Cs2TeI6 (space group Fm-3m), on the r2SCAN+rVV10 structure by r²SCAN0 => calculated minimum direct energy gap 2.82 eV
MnV2O4 (space group Fd-3m) by HSE06+D3 (remark: D3 may have made this false) => calculated Eg 2.4 eV
LiAlO2 (space group P41212) by r²SCAN+D4 => lattice parameter a 5.143 Å, length of lattice vector c 6.227 Å [expt.: a = 5.17, c = 6.261 Å (tetragonal)]
cubic perovskite potassium manganese fluoride by RPBE => shear modulus (isotropic average) 23.8 GPa, E_iso 61.7 GPa, ν_iso 0.297, C11 83.4 GPa, C12 34.3 GPa, C13 34.3 GPa [expt.: shear modulus = 32.5 GPa (VRH average of elastic constants of Aleksandrov et al.), Poisson's ratio = 0.294 (perovskite, single crystal, 298 K, Hill average of single-crystal constants, ultrasonic pulse), C11 = 114.6 GPa (perovskite, single crystal, 298 K, Brillouin light scattering), C12 = 40.5 GPa (perovskite, single crystal, 298 K, Brillouin light scattering)]
hexaindium heptasulfide (space group P2₁/m) by vdW-DF2 => lattice parameter a 9.559 Å, unit cell dimension b 4.072 Å, length of lattice vector c 18.071 Å, unit-cell angle β 102.44 deg [expt.: a = 9.088 Å (on the paper's own axes)]
Re₂C (space group P6₃/mmc) by r²SCAN+D3 => bulk modulus B 434 GPa [expt.: bulk modulus = 375 GPa (single crystal, single-crystal XRD under compression)]
Ba₂TbNbO₆ (space group I4/m) by revPBE (remark: 4f levels left out) => calculated Eg 3.1 eV
NaCl-type potassium iodide by r²SCANh (remark: without LO-TO splitting) => highest optical phonon frequency at Γ 100 cm⁻¹ [expt.: KI (Fm-3m): highest zone-centre phonon = 101 cm⁻¹ (film, far-infrared transmission)]
cubic cesium silver bismuth bromide by revPBE+D3 => shear modulus (isotropic average) 9.02 GPa, E_iso 23.8 GPa, ν_iso 0.322, C11 38.1 GPa, C12 14.5 GPa, C13 14.5 GPa [expt.: Young's modulus = 22.6 GPa, C11 = 44.5 GPa (by inelastic x-ray scattering, on a single crystal), C12 = 17.63 GPa (single crystal, inelastic X-ray scattering)]
Ba₂CuTeO₆ (space group C2/m) by DFT-PBE (remark: it relaxed far from the starting structure) => m_spin(Cu) 0.53 μB
åkermanite (dicalcium magnesium disilicate) by vdW-DF-cx => atomic volume 13 Å³ per atom [expt.: volume = 12.81 Å³/atom (diffraction)]
tin(IV) fluoride (space group I4/mmm) by DFT-HSE06 => lattice parameter a 4.093 Å, length of lattice vector c 8.372 Å [expt.: a = 4.048, c = 7.93 Å (SnF4 type)]
γ′-Fe4N (space group Pm-3m) by optB88-vdW => lattice parameter a 3.782 Å [expt.: a = 3.795 Å (antiperovskite, bulk)]
magnesium chromite (space group Cmcm) by DFT-PBE => shear modulus (isotropic average) 92.6 GPa, E_iso 238 GPa, ν_iso 0.283, C11 333 GPa, C12 107 GPa, C13 69.2 GPa
BaNiF4 (space group Cmc21) by PBE+D3 => lattice parameter a 4.182 Å, unit cell dimension b 14.606 Å, length of lattice vector c 5.823 Å [expt.: a = 4.14 Å (on the paper's own axes)]
CsCl-type ZrIr by r²SCAN, corrected for spin-orbit coupling => ΔEf -0.8 eV per atom
rhenium tetraboride (space group P6₃/mmc) by vdW-DF-cx => ΔEf -0.2 eV per atom
YAg (space group Pm3̄m) by DFT-HSE06 => ΔEf -0.3 eV per atom [expt.: formation enthalpy = -53.6 kJ/mol, or -0.278 eV/atom]
rock-salt MnO (space group Fm-3m) by r²SCAN+rVV10 => atomic volume 11 Å³ per atom [expt.: volume = 10.98 Å³/atom (diffraction)]
B2 ScIr by r²SCANh => ΔEf -1.2 eV per atom [expt.: formation enthalpy = -179.4 kJ/mol (powder, direct synthesis calorimetry)]
rocksalt europium sulfide (space group Fm3̄m) by r²SCAN+D3 => bulk modulus B 57 GPa [expt.: bulk modulus = 61 GPa (high-pressure compression)]
wurtzite aluminum nitride (space group P6₃mc) by DFT (LDA) (remark: the highest polar mode's) => zone-center transverse-optic mode frequency ωTO 678 cm⁻¹ [expt.: zone-centre TO phonon = 672 cm⁻¹ (wurtzite, E1 (E perpendicular to c))]
CsCdInTe3 (space group C2/c), on the r2SCAN+rVV10 structure by r²SCANh => calculated Eg 2.2 eV [expt.: band gap = 1.78 eV (direct)]
diamond-cubic germanium (space group Fd3̄m) by BLYP => atomic volume 25 Å³ per atom [expt.: volume = 22.64 Å³/atom (298 K, diffraction)]
niobium (space group Im3̄m) by MS2 => lattice parameter a 3.290 Å [expt.: a = 3.294 Å (bcc, 293 K, X-ray diffraction)]
thallium gallium telluride (space group I4/mcm) by RPBE => atomic volume 35 Å³ per atom [expt.: volume = 30.48 Å³/atom (diffraction)]
LaAu (space group Pnma) by r²SCAN+D4 => ΔEf -0.9 eV per atom
strontium magnesium fluoride (space group P2₁) by MS2 => lattice parameter a 7.487 Å, unit cell dimension b 16.886 Å, length of lattice vector c 7.793 Å, unit-cell angle β 104.97 deg
praseodymium calcium oxyborate (space group Cm) by r²SCAN0 => ΔEf -3.2 eV per atom
β-brass (CuZn) (space group Pm3̄m) by optB88-vdW => shear modulus (isotropic average) 28.0 GPa, E_iso 77.8 GPa, ν_iso 0.387, C11 121 GPa, C12 112 GPa, C13 112 GPa [expt.: shear modulus = 36.9 GPa (298 K, Hill average of single-crystal elastic constants, ultrasonic), Poisson's ratio = 0.356 (298 K, adiabatic, Hill average of single-crystal elastic constants, ultrasonic), C11 = 129.1 GPa (single crystal), C12 = 109.7 GPa (single crystal); CuZn (bcc): Young's modulus = 98.067 GPa (polycrystal)]
Ca₃Cr₂Si₃O₁₂ garnet by LAK => m_spin(Cr) 2.47 μB
AsI3 (space group R-3) by r²SCAN+rVV10 => lattice parameter a 7.156 Å, length of lattice vector c 20.419 Å [expt.: a = 7.248, c = 21.548 Å (rhombohedral)]